According to PBEsol, B2 FeSi (at 6 GPa) has a bulk elastic modulus of 288 GPa. As measured, FeSi (Pm-3m) has a bulk modulus of 225 GPa (powder, experimental equation of state to 67 GPa).
At the PET-OMAD-S+D3(BJ) (machine-learned potential) level, Au₂Al₂SSe₃ in C2 shows a bulk elastic modulus of 53 GPa.
According to PBEsol, AuRhO₂ in P6₃/mmc has a bulk elastic modulus of 193 GPa.
According to PBEsol, Zn₂TiSe₂S₂ in Fmm2 has a bulk elastic modulus of 36 GPa.
At the PBEsol level, B₂NP in Pmn2₁ shows a bulk elastic modulus of 228 GPa.
At the PET-MAD-S 1.6 (machine-learned potential) level, ZrPt₂ in Immm shows a bulk elastic modulus of 161 GPa.
According to EAM (force field), Mo2PtCu in Pmm2 has a bulk elastic modulus of 128 GPa.
At the SevenNet-0 (machine-learned potential) level, Al₅N₃O₃ in Pmm2 shows a bulk elastic modulus of 126 GPa.
According to PET-OMat-S (machine-learned potential), Zr₂NbCo₆Sn₃ in Immm has a bulk elastic modulus of 150 GPa.
At the PBEsol level, Y2Au3Zn in R-3m shows a bulk elastic modulus of 109 GPa.
According to GFN1-xTB (tight binding), Al₃P₂As in C222 has a bulk elastic modulus of 69 GPa.
According to PBEsol, KAl₂NbO₆ in R3 has a bulk elastic modulus of 153 GPa.